Calculated properties

Sn2NiF6 (P-3), sheet, 2 layers by HISS -> calculated band gap 5.53 eV
Ag3Cu2Al2 (R3m), (11-20) surface plane, 7.0 Å film by DFT (LDA) -> E_vac − EF 4.57 eV
MgZn2HgSTe3 (Amm2) by PET-MAD-S 1.6 (machine-learned potential) -> shear modulus (VRH average) 17.68 GPa, polycrystalline Young's modulus (Hill) 46.82 GPa, ω_max(Γ) of the simulation cell 306.1 1/cm, alloy formation enthalpy from the Amm2 parent compounds MgZn3STe3 and MgHg3STe3 -12.58 meV per atom, isotropic Poisson ratio (VRH) 0.324, longitudinal wave speed cL in a polycrystal 3.504 km s⁻¹
Hf3Zr3ZnBi2 (P31m), neutral Hf_Bi defect, 27-atom cell, from the pure elements by OFR2 (remark: doubtful: it includes the strain energy of another functional's geometry) -> E_f 2.57 eV
Mg7PbGe4 (C2/m), close pair by DFT (PBEsol) (remark: doubtful: the cells may differ in a second way, such as a distortion that only some of them made, so their differences needn't come from the stated change) -> energy of the pair relative to the two isolated defects 0.009 eV
Zr4SnPN2 (P-6m2), neutral O_i defect, 32-atom cell, from the pure elements by hybrid DFT (HSE06) (remark: doubtful: it includes the strain energy of another functional's geometry) -> E_f -2.30 eV
Rb2CaZn2Se4 (C2/m), neutral Zn_i defect, 36-atom cell, from the pure elements by r2SCAN+D4 (remark: doubtful: it includes the strain energy of another functional's geometry) -> E_f 2.07 eV
L12 TaCo3 (Pm-3m), Ga substituting for Ta, 1 in 8 by HISS -> near-Fermi-level density of states (DOS, window half-width ≈ 0.4 eV) 0.236 states/eV per atom
Hf6CN (P-31c) by DFT (r2SCAN) -> near-Fermi-level density of states (DOS, window half-width ≈ 0.4 eV) 0.667 states/eV per atom
Ga2SeS (R3m), two-dimensional (2D) nanosheet, 2 layers by r2SCAN+D3(BJ) (remark: doubtful) -> ionisation energy 5.72 eV
HfPdCuIn (F-43m) by DFT (PBEsol) -> lowest Γ-point phonon frequency excluding acoustic modes (imaginary reported as negative) 114.5 1/cm
TlBr (P63/mmc) by hybrid DFT (HSE06) -> average volume per atom 38.4 Å³/atom [experimental value: TlBr (Pm-3m): volume 31.52 Å³/atom (diffraction)]
Pd7GaAs2Te2 (I4/mmm), Se_Te defect, 1 in 4 by r2SCAN+SOC (remark: doubtful: it includes the strain energy of another functional's geometry) -> energy of substitution 0.19 eV
Sc3PtGa2Al3 (P-62m), (10-10) surface plane, 5.8 Å film by v2-sregTM -> E_vac − EF 3.72 eV
Y3Cu2In3 (P-62m) by PET-OMat-S (machine-learned potential) -> E_f -0.43 eV atom⁻¹
Zr4PdAu (P4/mmm), neutral Au_Pd defect, 24-atom cell by DFT (r2SCAN) -> average displacement of first-nearest-neighbor atoms away from the defect site 0.030 Å, largest displacement of a host atom 0.032 Å
1T-NbS2 by rVV10 -> near-Fermi-level density of states (DOS, window half-width ≈ 0.4 eV) 0.557 states/eV per atom
W3MoS3Te5 (P1), neutral V_S defect (site 3 of 3), 24-atom cell by r2SCAN+rVV10 -> average displacement of first-nearest-neighbor atoms away from the defect site -0.046 Å, largest displacement of a host atom 0.084 Å
Zn6Se5Te (Cm) by DD-RSH-CAM -> calculated largest energy gap near the Fermi level 2.534 eV, calculated energy gap between occupied and unoccupied states 2.534 eV
Ti3Ge2 (P4/mbm), neutral V_Ti defect (4-fold site), 30-atom cell by optB86b-vdW -> near-Fermi-level density of states (DOS, window half-width ≈ 0.4 eV) 0.821 states/eV per atom
Hf2RuRh (Fm-3m), (110) surface, 9.1 Å film by r2SCAN+rVV10+SOC -> near-Fermi-level density of states (DOS, window half-width ≈ 0.2 eV) 0.501 states/eV per atom
ScPt2Zn (P4/mmm), (110) surface plane, 9.3 Å film by vdW-DF -> E_vac − EF 4.10 eV
RbIrPoO6 (P312) by r2SCAN+rVV10 (remark: doubtful) -> electron effective mass m* 1.14 m_0
Ba6SSe5 (C2/m), Cl_Se defect (site 2 of 3), 1 in 20 by DFT (PBEsol) -> calculated largest energy gap near the Fermi level 1.880 eV, calculated energy gap between occupied and unoccupied states 0.000 eV
SrCa5Se6 (C2/m), (010) surface plane, 12.6 Å film by HISS (remark: doubtful: it includes the strain energy of another functional's geometry) -> surface energy 0.90 J/m2
Fe2Pt2PdNi (Cm) by DFT (PBEsol) -> unit-cell edge length a 8.227 Å, lattice parameter b 3.798 Å, unit-cell parameter c 5.271 Å, ρ 14.00 g/cm^3, mean nearest-neighbour (NN) spacing 2.610 Å, lattice angle β of the conventional cell 106.2 degrees
Sr2Zr3O8 (C2/m) by HISS -> calculated lowest direct band-gap energy E_dir 6.599 eV, hole effective mass mh* harmonically averaged over directions 2.065 m_0
Ag2SiTe3 (Cm) by hybrid DFT (HSE06) -> calculated largest energy gap near the Fermi level 1.298 eV, calculated energy gap between occupied and unoccupied states 1.298 eV
Mg3Ir2RhIn3 (P-62m), (10-10) surface plane, 19.9 Å film by DFT (PBEsol) -> E_vac − EF 4.18 eV
Mg3HfTi2N6 (C2/m), (010) surface, 13.8 Å film by HSEsol -> electron affinity χ 3.36 eV
BaPdIn (P213), (110) surface plane, 10.1 Å film by DFT (PBEsol) -> near-Fermi-level density of states (DOS, window half-width ≈ 0.2 eV) 0.658 states/eV per atom
Ca2Ir4NiP3 (P-4m2), neutral O_i defect, 30-atom cell by hybrid DFT (HSE06) -> near-Fermi-level density of states (DOS, window half-width ≈ 0.4 eV) 0.406 states/eV per atom